First-principles data

CoAuAgIn (space group I-4m2), at 6 GPa by SCAN -> volume 16.0 Å³/atom
Ta2Zr4SiC4 (space group C2/m), at 4 GPa by HSE06 -> volume 14.2 Å³/atom
C15H10O2 (space group P-1), at 2 GPa by BEEF-vdW -> volume 9.1 Å³/atom [experiment: C15H10O2 (P-1) at ambient pressure: volume = 9.78 Å³/atom (296 K, diffraction)]
Fe3Al (space group Fm-3m), -2.4% uniaxial strain along [111] by HSE06 (remark: doubtful: the cells may be in different spin or electronic states, so their differences needn't come from the stated change) -> volume 12.8 Å³/atom
Tl2HCl (space group P4/mmm) by LDA -> volume 26.1 Å³/atom
Mg2AlSbN4 (space group Pmn21), -0.75% uniaxial strain along [001] by r2SCAN -> volume 12.5 Å³/atom
Au4Pd3Hf2 (space group C2/m), +2.4% uniaxial strain along [010] by PET-MAD-S 1.6 (machine-learned potential) -> volume 16.9 Å³/atom
Co3FeTi4 (space group P4/mmm) by PBEsol -> volume 12.6 Å³/atom
Fr2PdF5 (space group P4/mmm), +1% biaxial strain in the (001) plane by PET-MAD-S 1.6 (machine-learned potential) -> volume 22.3 Å³/atom
carbon dioxide-III (space group Cmce), +2.4% uniaxial strain along [100] by HSE06+D3 -> volume 15.4 Å³/atom [experiment: unstrained CO2 (Pa-3): volume = 14.82 Å³/atom (150 K, diffraction)]
Zr2Se3Te (space group C2/m), +1% uniaxial strain along [010] by r2SCAN+D3(BJ) -> volume 27.3 Å³/atom
Ti5Co6Nb (space group Cmmm), at 4 GPa by SevenNet-0 (machine-learned potential) -> volume 13.2 Å³/atom
TaBiPb2O6 (space group Pmm2) by SCAN+rVV10 -> volume 16.5 Å³/atom
CsCl-type iron rhodium by MACE-MPA-0 (machine-learned potential) -> volume 13.7 Å³/atom [experiment: volume = 13.41 Å³/atom (diffraction)]
HfCu (space group Pm-3m) by MACE-MPA-0 (machine-learned potential) -> volume 16.9 Å³/atom
AlRbSe2O8 (space group P-3m1) by PBEsol -> volume 16.1 Å³/atom
Cd3ZnSTeSe2 (space group Amm2) by r2SCAN -> volume 27.7 Å³/atom
Pd2TiZrSi2 (space group P-4m2), P-4m2 order with 67% unlike pairs by r2SCAN -> volume 18.2 Å³/atom
Co3Fe2Mn2 (space group Cm) by MACE-MPA-0 (machine-learned potential) -> volume 11.4 Å³/atom
AlV2TaNb2 (space group C2/m) by PET-MAD-S 1.6 (machine-learned potential) -> volume 16.5 Å³/atom
FeSi5 (space group I4/mcm) by HSE12 -> volume 12.7 Å³/atom
NiPt5Mn4 (space group P4/mmm), at 1.5 GPa by r2SCAN -> volume 14.5 Å³/atom
GaTlO2 (space group Ima2) by MACE-MPA-0 (machine-learned potential) -> volume 16.6 Å³/atom
Al6N3PAs2 (space group P3m1) by r2SCAN -> volume 15.6 Å³/atom
ScSiSe3 (space group P-31m) by rVV10 -> volume 24.9 Å³/atom
C4F6 (space group R-3m), at 6 GPa by r2SCAN+D3(BJ) -> volume 10.4 Å³/atom
rock-salt TiC (space group Fm-3m), -0.5% uniaxial strain along [110] by r2SCAN -> volume 10.1 Å³/atom [experiment: unstrained TiC (Fm-3m): volume = 10.13 Å³/atom (diffraction)]
SbBPAs (space group R3m) by rev-vdW-DF2 -> volume 18.7 Å³/atom
xenon (Xe) (space group P6_3/mmc), at 6 GPa by r2SCAN+D3(BJ) -> volume 39.1 Å³/atom
Hf3S5Te (space group P3m1) by rev-vdW-DF2 -> volume 23.1 Å³/atom
Hf3Ge2 (space group P4/mbm), -2.4% biaxial strain in the (001) plane by HSE06 -> volume 18.3 Å³/atom
HfTi4C5 (space group R-3m) by SevenNet-l3i5 (machine-learned potential) -> volume 10.7 Å³/atom